First-principles data

Pt5IrGe2Si (Pm) by MACE-MPA-0 (machine-learned potential) (remark: without LO-TO splitting) -> top optical phonon 370 cm⁻¹
Au5Pb2O6 (P-31m) by SevenNet-0 (machine-learned potential) (remark: without LO-TO splitting) -> top optical phonon 450 cm⁻¹
Sc2InAlO6 (R3) by MACE-MPA-0+D3(BJ) (machine-learned potential) (remark: without LO-TO splitting) -> top optical phonon 650 cm⁻¹
Hf3Si3N8 (R-3m) by MACE-MPA-0 (machine-learned potential) (remark: without LO-TO splitting) -> top optical phonon 841 cm⁻¹
SnGe3 (P63mc), +1% biaxial strain in the (0001) plane by MACE-MPA-0 (machine-learned potential) (remark: without LO-TO splitting) -> top optical phonon 234 cm⁻¹
WV2CrN4 (P-3m1) by SevenNet-0 (machine-learned potential) (remark: without LO-TO splitting) -> top optical phonon 658 cm⁻¹
ThIrZn (P-62m) by MACE-MPA-0 (machine-learned potential) (remark: without LO-TO splitting) -> top optical phonon 156 cm⁻¹
TiSiC2 (R3m), +1.6% uniaxial strain along [0001] by PBEsol (remark: without LO-TO splitting) -> top optical phonon 735 cm⁻¹
InGaAlSb3 (P3m1) by AM05 (remark: without LO-TO splitting) -> top optical phonon 317 cm⁻¹
GaSbP2 (P-4m2), at 1.5 GPa by r2SCAN (remark: without LO-TO splitting) -> top optical phonon 317 cm⁻¹
NaY2CuS4 (Cmcm) by PBEsol (remark: without LO-TO splitting) -> top optical phonon 340 cm⁻¹
NaTl-type LiZn (Fd-3m) by PBEsol (remark: without LO-TO splitting) -> top optical phonon 412 cm⁻¹
TiSnSe4 (P3m1), +2.25% uniaxial strain along [0001], other dimensions held by PBE+D3(BJ) (remark: without LO-TO splitting) -> top optical phonon 269 cm⁻¹
PtMg2 (Fm-3m) by PBEsol (remark: without LO-TO splitting) -> top optical phonon 280 cm⁻¹
MgCdGa4O8 (F-43m), +2% biaxial strain in the (001) plane, other dimensions held by PBE (remark: without LO-TO splitting) -> top optical phonon 671 cm⁻¹
tellurium-I by RPBE+D3 (remark: without LO-TO splitting) -> top optical phonon 132 cm⁻¹ [experiment: highest zone-centre phonon 142 cm⁻¹ (crystalline tellurium, Raman scattering)]
InGa4AlSb6 (P3m1) by SevenNet-l3i5 (machine-learned potential) (remark: without LO-TO splitting) -> top optical phonon 259 cm⁻¹
SiSn (Pmma) by GFN1-xTB (tight binding) (remark: without LO-TO splitting) -> top optical phonon 460 cm⁻¹
Al4SbAs3 (P-43m) by PBEsol (remark: without LO-TO splitting) -> top optical phonon 382 cm⁻¹
wurtzite GaN (P63mc), -1.5% biaxial strain in the (0001) plane by PBE (remark: without LO-TO splitting) -> top optical phonon 669 cm⁻¹ [experiment: unstrained GaN (P63mc): highest zone-centre phonon 692 cm⁻¹ (300 K, inelastic x-ray scattering)]
6H-cadmium iodide (P-3m1), -1.5% biaxial strain in the (0001) plane by PET-OMAD-S+D3(BJ) (machine-learned potential) (remark: without LO-TO splitting) -> top optical phonon 158 cm⁻¹
Bi3SbS6 (R3m) by LDA (remark: without LO-TO splitting) -> top optical phonon 272 cm⁻¹
Cd6S3SeTe2 (P3m1) by PET-OMat-S (machine-learned potential) (remark: without LO-TO splitting) -> top optical phonon 270 cm⁻¹
SbGa4AlN6 (P3m1) by PET-OMAD-S (machine-learned potential) (remark: without LO-TO splitting) -> top optical phonon 730 cm⁻¹
silicon disulfide (I-42d), on the lattice of GeS2 by PET-OMat-S+D3(BJ) (machine-learned potential) (remark: doubtful: it relaxed to a cell whose proportions differ from the given one's by over 8%; without LO-TO splitting) -> top optical phonon 514 cm⁻¹ [experiment: unstrained SiS2 (bulk chain structure of edge-sharing tetrahedra, Ibam): highest zone-centre phonon 630 cm⁻¹ (Raman)]
Sn3SSe5 (P3m1) by optB88-vdW (remark: without LO-TO splitting) -> top optical phonon 285 cm⁻¹
HfNbC2 (P4/mmm), +4.5% biaxial strain in the (001) plane, other dimensions held by PBEsol (remark: without LO-TO splitting) -> top optical phonon 620 cm⁻¹
Sn6SSe5 (P2/m) by SevenNet-l3i5 (machine-learned potential) (remark: without LO-TO splitting) -> top optical phonon 176 cm⁻¹
CsSbSe2 (P2/c) by PET-MAD-S 1.6 (machine-learned potential) (remark: without LO-TO splitting) -> top optical phonon 225 cm⁻¹
cinnabar (HgS) (P3221), -3% biaxial strain in the (0001) plane by revPBE+D3(BJ) (remark: without LO-TO splitting) -> top optical phonon 309 cm⁻¹ [experiment: unstrained HgS (P3121): highest zone-centre phonon 342 cm⁻¹ (Raman and infrared spectroscopy)]
yttrium oxide (P-3m1), on the lattice of La2O3 by PBE (remark: without LO-TO splitting) -> top optical phonon 406 cm⁻¹ [experiment: unstrained Y2O3 (Ia-3): highest zone-centre phonon 592 cm⁻¹ (powder, Raman)]
Ca3AsSb (Pm-3m), +2.4% uniaxial strain along [110] by PBEsol (remark: without LO-TO splitting) -> top optical phonon 317 cm⁻¹